Benchmark for UPb (I41/amd)

### Lattice constant c
| source | value | notes |
|---|---|---|
| DFT-PBEsol | 10.05 Å | calculated |
| expt. | 10.518 Å | diffraction |